First-principles data

With r2SCAN+rVV10, we obtain for MoSn2S4Se2 (space group C2/m) (-2% biaxial strain in the (001) plane) a density of states within about 0.2 eV of the Fermi level of 0.187 states/eV per atom, a spin polarisation near the Fermi level of 53.04 %, a largest spin moment on one atom of 1.634 μB, an energy relative to the unstrained cell of 9.164 meV/atom and a mean in-plane stress, positive in tension of -3.156 GPa.

Calculations on HfTa3N4 (space group C2/m) (on the lattice of HfMo3N4) with r²SCAN yield a computed band gap of 0.0 eV.

With LDA, we obtain for cubic BP a volume of 11 Å³ per atom. When it is measured, the volume is 11.77 Å³/atom (diffraction).

Calculations on K2NiF4-type La₂NiO₄ with revTPSS yield a net moment of 0.2 μB per atom.

With LDA, we obtain for Ba5 C6 Y1 (space group C2/m) (remark: doubtful: it includes the strain energy of another functional's geometry) an energy of formation of 1.1 eV per atom.

With GGA-PBEsol, we obtain for O3 Sr1 Ti1 (space group I4/m) (-2% biaxial strain in the (001) plane) a strain normal to the (001) plane of 1.125 %.

Calculations on Co1 Cu3 In4 (space group P4/mmm) with N12 yield a density of states within about 0.2 eV of the Fermi level of 0.365 states/eV per atom, a spin polarisation near the Fermi level of -27.48 % and a largest spin moment on one atom of 0.761 μB.

With AM05, we obtain for Al1 Fe1 Ta3 V7 (space group P3m1) (remark: doubtful: it includes the strain energy of another functional's geometry) an energy of formation of -0.1 eV per atom.

With GFN1-xTB (tight binding), we obtain for Al1 Ga4 In1 N6 (space group P3) (-1% uniaxial strain along [0001]) an energy relative to the unstrained cell of 0.657 meV/atom and a uniaxial stress, positive in tension of -1.650 GPa.

With r²SCAN, we obtain for Ag4 Mg1 Pd4 (space group I4/mmm) a lattice constant a of 8.407 Å, a lattice constant c of 4.091 Å, a density of 10.12 g/cm³, a mean distance to the nearest neighbour of 2.796 Å, a shortest distance from Ag to its first shell of neighbours of 2.795 Å and a longest distance from Ag to its first shell of neighbours of 2.855 Å.

With PET-OMAD-S (machine-learned potential), we obtain for Ag2 Cu1 S3 Se1 V1 (space group Cm) a shear modulus (Hill average) of 15.39 GPa, a Young's modulus (Hill average) of 39.58 GPa, a Poisson's ratio (Hill average) of 0.286, a longitudinal speed of sound in a polycrystal of 3.384 km/s, a transverse speed of sound in a polycrystal of 1.852 km/s and an elastic Debye temperature of 215.0 K.

Calculations on Cr1 Mn3 Nb2 Ni6 (space group C2/m) with LDA (remark: doubtful) yield a density of states within about 0.4 eV of the Fermi level of 0.719 states/eV per atom, a spin polarisation near the Fermi level of -41.61 % and a largest spin moment on one atom of 2.320 μB.

With r²SCAN, we obtain for AgAlSe2 (space group Pna21) a volume of 25 Å³ per atom. When AgAlSe2 (I-42d) is measured, the volume is 23.83 Å³/atom (diffraction).

With GGA-PBEsol, we obtain for Al1 B5 N6 (space group P3m1) (-3.6% biaxial strain in the (10-10) plane) a computed band gap of 2.8 eV.

With r²SCAN, we obtain for Au1 In1 Sn1 (space group C2/m) a density of states within about 0.2 eV of the Fermi level of 0.416 states/eV per atom.

With PET-MAD-S 1.6 (machine-learned potential), we obtain for Ag1 La1 O8 S1 Se1 (space group P3m1) (-1.2% biaxial strain in the (0001) plane) an energy relative to the unstrained cell of 1.554 meV/atom and a mean in-plane stress, positive in tension of -1.355 GPa.

Calculations on Cu2 Nb1 Ti3 (space group P4/mmm) (+2.4% biaxial strain in the (100) plane) with OFR2 yield a density of states within about 0.2 eV of the Fermi level of 1.408 states/eV per atom.

With r²SCAN, we obtain for Au1 Bi3 Co1 Cu1 (space group P3̄m1) (at 3 GPa) a lattice constant a of 4.291 Å, a lattice constant c of 15.91 Å, a density of 12.39 g/cm³, a mean distance to the nearest neighbour of 2.668 Å, a shortest distance from Cu to its first shell of neighbours of 2.518 Å and a longest distance from Cu to its first shell of neighbours of 2.816 Å.

With LDA, we obtain for rhombohedral LaFeO₃ (+1% uniaxial strain along [11-20]) a largest spin moment on one atom of 3.515 μB. Measurements on unstrained LaFeO3 (Pnma) find an ordered moment of 4.65 μB (for Fe, 43 K, neutron powder diffraction).

Calculations on Cu2 Ga1 Pd4 Y1 (space group R3̄m) with vdW-DF3-opt2 yield a density of states within about 0.2 eV of the Fermi level of 0.443 states/eV per atom.

With MACE-MPA-0 (machine-learned potential), we obtain for In1 Mn1 (space group P4/mmm) a shear modulus (Hill average) of 34.67 GPa, a Young's modulus (Hill average) of 88.91 GPa, an elastic constant C11 of 103.4 GPa, an elastic constant C12 of 48.98 GPa, an elastic constant C13 of 54.93 GPa and an elastic constant C33 of 88.63 GPa.

With r²SCAN, we obtain for BaSr2Hg4 (space group Immm) (-4.5% biaxial strain in the (001) plane, other dimensions held) a density of states within about 0.2 eV of the Fermi level of 0.696 states/eV per atom, an energy relative to the unstrained cell of 30.25 meV/atom and a mean in-plane stress, positive in tension of -3.605 GPa.

With GGA-PBEsol, we obtain for Cr1 N4 Ti4 (space group I4/m) an elastic Debye temperature of 855.3 K.

Calculations on PuSe (space group Pm-3m) with PBEsol+SOC yield a net moment of 2.8 μB per atom.